Calculated properties

| Formula | Symmetry | Functional | Formation energy [eV atom⁻¹] | experimental value |
|---|---|---|---|---|
| monoclinic BaSr(CO3)2 | P2_1/m | DFT (r2SCAN) | -2.45 | - |
| trigonal Zn2Th5As2N6 | P-3m1 | DFT (r2SCAN) | -1.54 | - |
| rhombohedral Ba12Ni7 | R-3m | DFT (r2SCAN) | 0.16 | - |
| monoclinic Tl2Sn2S3 | C2/c | r2SCAN+rVV10 | -0.49 | - |
| trigonal CsLiWO4 | P31c | DFT (r2SCAN) | -2.42 | - |
| cubic NaMgH3 | Fd-3m | DFT (r2SCAN) | -0.21 | NaMgH3 (Pnma): formation enthalpy -145 kJ/mol, or -0.301 eV per atom (from hydrogen's equilibrium pressures) |
| hexagonal CaCu5 | P6/mmm | DFT (r2SCAN) | -0.12 | - |
| orthorhombic PbHfS3 | Pnma | r2SCAN+rVV10 | -1.37 | - |
| orthorhombic SrLaNi2N2 | Pmn2_1 | DFT (r2SCAN) | -0.79 | - |
| trigonal CaPbCl6 | P312 | r2SCAN+rVV10 | -1.59 | - |
| tetragonal CsBa2NbO5 | I4/mcm | DFT (r2SCAN) | -2.77 | - |
| orthorhombic TlMgCl3 | Pnma | r2SCAN+rVV10 | -1.84 | - |